Computed values

* Al2NP in No. 160: PET-OMat-S (machine-learned potential) elastic constant C44 54.81 GPa, Poisson's ratio (Hill average) 0.269, Vickers hardness (empirical estimate) 9.083 GPa, longitudinal speed of sound in a polycrystal 8.396 km/s, transverse speed of sound in a polycrystal 4.721 km/s, elastic Debye temperature 631.1 K
* Cd2Hg3Te5 in No. 119: PBEsol elastic constant C44 20.12 GPa, Poisson's ratio (Hill average) 0.348, longitudinal speed of sound in a polycrystal 2.921 km/s, transverse speed of sound in a polycrystal 1.408 km/s, elastic Debye temperature 145.0 K
* Lu2SSeH2 in P-3m1: MACE-MPA-0+D3(BJ) (machine-learned potential) elastic constant C44 77.68 GPa, Poisson's ratio (Hill average) 0.194, longitudinal speed of sound in a polycrystal 4.781 km/s, transverse speed of sound in a polycrystal 2.946 km/s, elastic Debye temperature 396.1 K
* Cd3Sn2Se4Te in No. 160: PET-OMAD-S (machine-learned potential) elastic constant C44 29.61 GPa, Poisson's ratio (Hill average) 0.323, longitudinal speed of sound in a polycrystal 3.557 km/s, transverse speed of sound in a polycrystal 1.818 km/s, elastic Debye temperature 207.9 K
* Sm6IrO12 in No. 148: SevenNet-0 (machine-learned potential) elastic constant C44 51.57 GPa, Poisson's ratio (Hill average) 0.316, longitudinal speed of sound in a polycrystal 4.996 km/s, transverse speed of sound in a polycrystal 2.589 km/s, elastic Debye temperature 351.2 K
* NaAlSe2 in No. 164: PET-OMat-S (machine-learned potential) elastic constant C44 19.25 GPa, Poisson's ratio (Hill average) 0.259, longitudinal speed of sound in a polycrystal 4.547 km/s, transverse speed of sound in a polycrystal 2.593 km/s, elastic Debye temperature 308.0 K
* AgSbTe2 in R-3m: PET-OMAD-S (machine-learned potential) elastic constant C44 30.71 GPa, Poisson's ratio (Hill average) 0.323, longitudinal speed of sound in a polycrystal 3.326 km/s, transverse speed of sound in a polycrystal 1.702 km/s, elastic Debye temperature 189.3 K; vs experimental value: AgSbTe2 (alloy, Fm-3m): longitudinal speed of sound = 2.758 km/s (97% dense, ultrasonic pulse-echo), transverse speed of sound = 1.629 km/s (97% dense, ultrasonic pulse-echo)
* AgAlSnS4 in I-4: MACE-MPA-0+D3(BJ) (machine-learned potential) elastic constant C44 24.41 GPa, highest zone-centre vibration of the computed cell 435.5 cm⁻¹, Poisson's ratio (Hill average) 0.314, longitudinal speed of sound in a polycrystal 3.857 km/s, transverse speed of sound in a polycrystal 2.009 km/s, elastic Debye temperature 235.1 K
* TiCuSiP in No. 129: PBEsol elastic constant C44 97.56 GPa, Poisson's ratio (Hill average) 0.240, longitudinal speed of sound in a polycrystal 7.215 km/s, transverse speed of sound in a polycrystal 4.222 km/s, elastic Debye temperature 588.8 K
* HgHfI6 in No. 148: SevenNet-0+D3(BJ) (machine-learned potential) elastic constant C44 4.11 GPa, Poisson's ratio (Hill average) 0.400, longitudinal speed of sound in a polycrystal 2.164 km/s, transverse speed of sound in a polycrystal 0.885 km/s, elastic Debye temperature 89.70 K
* Sc2InYN4 in No. 99: PET-OMAD-S+D3(BJ) (machine-learned potential) elastic constant C44 118.1 GPa, Poisson's ratio (Hill average) 0.227, longitudinal speed of sound in a polycrystal 7.769 km/s, transverse speed of sound in a polycrystal 4.618 km/s, elastic Debye temperature 663.8 K
* CoNiCuGa2 in P3m1: PET-OMat-S (machine-learned potential) elastic constant C44 39.41 GPa, Poisson's ratio (Hill average) 0.328, longitudinal speed of sound in a polycrystal 5.013 km/s, transverse speed of sound in a polycrystal 2.535 km/s, elastic Debye temperature 354.8 K
* Mg4ZnSe5 in No. 87: SevenNet-l3i5 (machine-learned potential) elastic constant C44 36.50 GPa, Poisson's ratio (Hill average) 0.287, longitudinal speed of sound in a polycrystal 4.967 km/s, transverse speed of sound in a polycrystal 2.712 km/s, elastic Debye temperature 328.4 K
* Ca2LaNbO6 in No. 146: MACE-MPA-0 (machine-learned potential) elastic constant C44 44.13 GPa, Poisson's ratio (Hill average) 0.315, longitudinal speed of sound in a polycrystal 6.136 km/s, transverse speed of sound in a polycrystal 3.190 km/s, elastic Debye temperature 432.5 K
* HfTiP in P-62m: PET-MAD-S 1.6 (machine-learned potential) elastic constant C44 89.91 GPa, Poisson's ratio (Hill average) 0.276, longitudinal speed of sound in a polycrystal 5.197 km/s, transverse speed of sound in a polycrystal 2.890 km/s, elastic Debye temperature 379.9 K
* MgLa2Al7 in No. 115: PET-OMat-S (machine-learned potential) elastic constant C44 36.30 GPa, Poisson's ratio (Hill average) 0.278, longitudinal speed of sound in a polycrystal 5.391 km/s, transverse speed of sound in a polycrystal 2.991 km/s, elastic Debye temperature 354.5 K
* wurtzite AlAs in P63mc: PBEsol elastic constant C44 31.00 GPa, highest zone-centre vibration of the computed cell 356.8 cm⁻¹, Poisson's ratio (Hill average) 0.276, longitudinal speed of sound in a polycrystal 5.769 km/s, transverse speed of sound in a polycrystal 3.207 km/s, elastic Debye temperature 374.3 K; vs experimental value: AlAs (F-43m): Poisson's ratio = 0.27, longitudinal speed of sound = 5.7 km/s (approximate, derived from GaAs/AlAs superlattice line frequencies with elastic model, along growth axis, Raman folded acoustic phonons); AlAs (cubic, F-43m): Debye temperature = 417 K (300 K)
* Sc3AgGa2 in No. 123: PET-OMAD-S (machine-learned potential) elastic constant C44 63.73 GPa, Poisson's ratio (Hill average) 0.331, longitudinal speed of sound in a polycrystal 4.660 km/s, transverse speed of sound in a polycrystal 2.342 km/s, elastic Debye temperature 295.3 K
* SrAg2PtGe in I4mm: PET-OMat-S (machine-learned potential) elastic constant C44 25.48 GPa, Poisson's ratio (Hill average) 0.357, longitudinal speed of sound in a polycrystal 3.337 km/s, transverse speed of sound in a polycrystal 1.573 km/s, elastic Debye temperature 188.0 K
* ZrRhBi in F-43m: PBEsol elastic constant C44 55.60 GPa, Poisson's ratio (Hill average) 0.318, longitudinal speed of sound in a polycrystal 4.523 km/s, transverse speed of sound in a polycrystal 2.339 km/s, elastic Debye temperature 280.6 K
* BaCuSn2 in No. 166: MACE-MPA-0 (machine-learned potential) elastic constant C44 22.54 GPa, Poisson's ratio (Hill average) 0.284, longitudinal speed of sound in a polycrystal 3.067 km/s, transverse speed of sound in a polycrystal 1.684 km/s, elastic Debye temperature 182.5 K
* SnPtGe in No. 216: AM05 elastic constant C44 17.18 GPa, Poisson's ratio (Hill average) 0.418, longitudinal speed of sound in a polycrystal 3.713 km/s, transverse speed of sound in a polycrystal 1.390 km/s, elastic Debye temperature 172.5 K
* YHfCu in No. 129: MACE-MPA-0 (machine-learned potential) elastic constant C44 34.16 GPa, Poisson's ratio (Hill average) 0.315, longitudinal speed of sound in a polycrystal 3.773 km/s, transverse speed of sound in a polycrystal 1.960 km/s, elastic Debye temperature 231.7 K
* HfPtZn2 in F-43m: PBEsol elastic constant C44 63.92 GPa, Poisson's ratio (Hill average) 0.426